DFT results

Calculations on Cu<sub>2</sub>Ga<sub>2</sub>S<sub>3</sub>Te (No. 156) with DFT (LDA) yield a volume of 19.8 Å³/atom.
With DFT-PBEsol, we obtain for Cu<sub>3</sub>Rh (No. 139) a volume of 12.0 Å³/atom.
With DFT-PBEsol, we obtain for Mo<sub>2</sub>N<sub>3</sub>Ti<sub>2</sub> (No. 139) a volume of 10.5 Å³/atom.
With DFT-PBEsol, we obtain for AgGaPdPt (No. 139) (ε<sub>biax</sub> = -1% in the (001) plane) a volume of 14.9 Å³/atom.
With PET-OMat-S (machine-learned potential), we obtain for CrB-type BNb (No. 63) a volume of 11.6 Å³/atom. When it is measured, the volume is 11.39 Å³/atom (diffraction).
With PET-OMat-S (machine-learned potential), we obtain for CGe (No. 160) a volume of 12.2 Å³/atom.
Calculations on Sr2Ag2AsPO8 (Amm2) with r²SCAN0+SOC yield a volume of 14.5 Å³/atom.
With DFT-PBEsol, we obtain for GaIrSr<sub>2</sub> (No. 160) a volume of 31.8 Å³/atom.